Simulation summary

With MACE-MPA-0 (machine-learned potential), we obtain for tetragonal Au2Cs3Cl2Br3 in #139 an energy of formation of -1.16 eV/atom.

With SevenNet-l3i5 (machine-learned potential), we obtain for La2Y3Ta2O12 in C2/m an energy of formation of -3.30 eV/atom.

With DFT-PBEsol, we obtain for rhombohedral ordered Na0.5Li0.5SnI3 in #146 an energy of formation of -0.96 eV/atom.

Calculations on TiTaAgC in R3m with PET-MAD-S 1.6 (machine-learned potential) yield an energy of formation of -0.46 eV/atom.

With DFT (LDA), we obtain for Sc3AuZn3Si2 in P-62m an energy of formation of -0.74 eV/atom.

Calculations on orthorhombic TeO2 (tellurium dioxide) in #46 with DFT-r2SCAN yield an energy of formation of -1.09 eV/atom. Measurements on TeO2 (P41212) find a formation enthalpy of -77.1 kcal/mol (298 K).

Calculations on NaZnSeH in R-3m with rev-vdW-DF2 yield an energy of formation of -0.59 eV/atom.

Calculations on orthorhombic ordered BaHf0.5Zr0.5Au2Ga2 in #44 with r²SCAN+SOC (remark: doubtful: it includes the strain energy of another functional's geometry) yield an energy of formation of -0.72 eV/atom.

Calculations on monoclinic HfLi2Na2O4 in #12 with RPA@r²SCAN yield an energy of formation of -2.57 eV/atom.

With BEEF-vdW, we obtain for cubic AlIrHfCa in #216 an energy of formation of -0.43 eV/atom.

With DFT-PBEsol, we obtain for rhombohedral CuInS2 (copper indium sulfide) in #160 an energy of formation of -0.46 eV/atom. In the lab, CuInS2 (I-42d) shows a formation enthalpy of -221.7 kJ/mol, or -0.5744 eV/atom.

With DFT-PBEsol, we obtain for rhombohedral AlCdPSe in #160 an energy of formation of -0.52 eV/atom.

With DFT-HSE06, we obtain for orthorhombic Zn3Sr2 in #71 (remark: doubtful: it includes the strain energy of another functional's geometry) an energy of formation of -0.17 eV/atom.

With MS-B86bl, we obtain for tetragonal Ir2CoTa in #119 an energy of formation of -0.40 eV/atom.

Calculations on tetragonal ordered Cs0.5Rb1.5PdH4 in #81 with SOGGA (remark: doubtful: it includes the strain energy of another functional's geometry) yield an energy of formation of -0.28 eV/atom.

With r²SCAN+D3(BJ), we obtain for cubic CsAlH4 (cesium aluminum hydride) in #216 an energy of formation of -0.27 eV/atom. When CsAlH4 (phase not stated) is measured, the formation enthalpy is -165 kJ/mol (298 K).

With DFT-PBEsol, we obtain for Ga7P2Sb5 in R3m an energy of formation of -0.14 eV/atom.

Calculations on tetragonal Rh3Sb in #139 with MS-PBEl yield an energy of formation of -0.23 eV/atom.

Calculations on VWCr2 in Fm-3m with DFT-r2SCAN yield an energy of formation of 0.07 eV/atom.

With DFT-HSE06, we obtain for monoclinic InNa5O4 in #12 an energy of formation of -1.30 eV/atom.

Calculations on tetragonal AgLaSr2F8 in #139 with MS0 yield an energy of formation of -3.57 eV/atom.

With TPSS, we obtain for LiAgPbSnS2Se2 in P1 an energy of formation of -0.55 eV/atom.

Calculations on orthorhombic CuZr2P in #38 with DFT-PBEsol yield an energy of formation of -0.92 eV/atom.

With DFT-PBEsol, we obtain for cubic KCsSe in #216 an energy of formation of -1.06 eV/atom.